Simulation summary

compound & symmetry & case & method & remark & calculated energy band gap [eV] & measured \\
\hline
tetragonal HgPdF4 & P4/mbm, no. 127 & - & HSE06 & - & 1.96 & - \\
rhombohedral Ca2HgO3 & R-3m, no. 166 & - & r2SCAN & - & 2.73 & - \\
triclinic Na4SiO4 & P-1, no. 2 & - & HSE06 & - & 5.04 & - \\
AgIn2AsSe2 & I-4m2 & - & HSE06 & - & 0.54 & - \\
rhombohedral YAuO2 & R-3m, no. 166 & - & HSE06 & - & 3.60 & - \\
orthorhombic Y3Mn5Fe & Imma, no. 74 & - & r2SCAN & - & 0.00 & - \\
hexagonal CaAl2O(BO3)2 & P-6, no. 174 & - & HSE06 & - & 6.44 & - \\
Na2SiH6 & P-3m1 & - & r2SCAN & - & 1.41 & - \\
V3Sb2 & C2/m & no spin & r2SCAN & - & 0.00 & V3Sb2 (R-3m): band gap 0 eV (a metal, no gap) \\
ilmenite-type LiNbO3 & - & - & HSE06 & - & 5.62 & LiNbO3 (R3c): optical gap 3.81 eV (optical absorption) \\
rhombohedral LiSmS2 & R-3m, no. 166 & - & HSE06 & 4f levels left out & 2.57 & - \\
monoclinic TlHgO2Cl & C2/m, no. 12 & - & HSE06 & - & 0.69 & - \\
rhombohedral RbCaCl3 & R-3c, no. 167 & - & DD-r2SCANH with spin-orbit coupling & - & 8.79 & - \\
monoclinic K2LaBiSe4 & P2/m, no. 10 & - & HSE06+D3 & - & 2.48 & - \\
trigonal Ti2SeS3 & P-3m1, no. 164 & - & HSE06 & - & 0.26 & - \\
triclinic AgPbF7 & P-1, no. 2 & - & HSE06 & - & 3.23 & - \\
monoclinic KGdSnTe4 & P21, no. 4 & - & r2SCAN+rVV10 & - & 1.14 & - \\
Hg3SeS2 & C2 & - & HSE06 & - & 1.80 & - \\
monoclinic Zn2HfTiN4 & Pc, no. 7 & - & HSE06 & - & 2.73 & - \\
Ni2O3 & R-3c & - & PBE & - & 0.00 & - \\
tetragonal CsOH & P4mm, no. 99 & - & HSE06 & - & 5.41 & - \\
K2FeIO6 & Fm-3m & - & r2SCAN & - & 1.15 & - \\
tetragonal Al3AsP2 & P42/mmc, no. 131 & - & HSE06 & - & 1.69 & - \\
ZrTaSi & Pnma & - & PBE & - & 0.00 & - \\